Calculated properties

Formula; Symmetry; Functional; Remark; Result; measured
Co3FeSe8; R-3, #148; PET-OMat-S (machine-learned potential); -; "VRH shear modulus G 69.18 GPa; modulus of elasticity (Hill average) 171.5 GPa; stiffness matrix element C11 199.4 GPa; stiffness matrix element C12 61.37 GPa; stiffness matrix element C13 69.17 GPa; stiffness matrix element C33 188.2 GPa"; -
MoV3W4Zr2; Cmm2, #35; MACE-MPA-0 (machine-learned potential); -; "VRH shear modulus G 72.33 GPa; modulus of elasticity (Hill average) 197.7 GPa; Voigt-Reuss-Hill Poisson ratio ν_VRH 0.366; longitudinal sound velocity v_l (polycrystalline) 5.395 km/s; shear sound speed (polycrystalline) 2.478 km/s; Debye temperature from elastic constants 326.9 K"; -
CoF2; P42/mnm; PBEsol; -; "VRH shear modulus G 36.50 GPa; modulus of elasticity (Hill average) 99.30 GPa; stiffness matrix element C11 133.3 GPa; stiffness matrix element C12 107.7 GPa; stiffness matrix element C13 99.40 GPa; stiffness matrix element C33 201.2 GPa"; shear modulus = 39.2 GPa (single crystal, Voigt-Reuss-Hill average of measured single-crystal constants)
MnFeNi2; Imm2; MACE-MPA-0 (machine-learned potential); -; "VRH shear modulus G 86.48 GPa; modulus of elasticity (Hill average) 219.7 GPa; Voigt-Reuss-Hill Poisson ratio ν_VRH 0.270; longitudinal sound velocity v_l (polycrystalline) 5.807 km/s; shear sound speed (polycrystalline) 3.260 km/s; Debye temperature from elastic constants 476.6 K"; -
Co3Fe2Ni2Pt7; P4mm, #99; SevenNet-0 (machine-learned potential); -; "VRH shear modulus G 61.53 GPa; modulus of elasticity (Hill average) 168.0 GPa; stiffness matrix element C11 308.6 GPa; stiffness matrix element C12 161.6 GPa; stiffness matrix element C13 166.9 GPa; stiffness matrix element C33 268.4 GPa"; -
cubic perovskite O3RuSr; -; CHGNet 0.3.0 (machine-learned potential); -; "VRH shear modulus G 44.34 GPa; modulus of elasticity (Hill average) 121.5 GPa; stiffness matrix element C11 224.2 GPa; stiffness matrix element C12 121.3 GPa; stiffness matrix element C44 40.16 GPa; Voigt-Reuss-Hill Poisson ratio ν_VRH 0.370"; O3RuSr (Pnma): shear modulus = 60.1 GPa (sound velocities), Young's modulus = 161 GPa (sound velocities), Poisson's ratio = 0.343 (polycrystal, 97% dense, ultrasonic pulse-echo)
Sn2SeS3; R-3m; SevenNet-l3i5 (machine-learned potential); -; "VRH shear modulus G 17.75 GPa; modulus of elasticity (Hill average) 45.08 GPa; stiffness matrix element C11 56.21 GPa; stiffness matrix element C12 19.03 GPa; stiffness matrix element C13 18.74 GPa; stiffness matrix element C33 69.13 GPa"; -
As4GaIn3; P3m1, #156; r2SCAN; doubtful; "VRH shear modulus G 28.51 GPa; modulus of elasticity (Hill average) 73.24 GPa; stiffness matrix element C11 96.11 GPa; stiffness matrix element C12 44.58 GPa; stiffness matrix element C13 27.36 GPa; stiffness matrix element C33 118.9 GPa"; -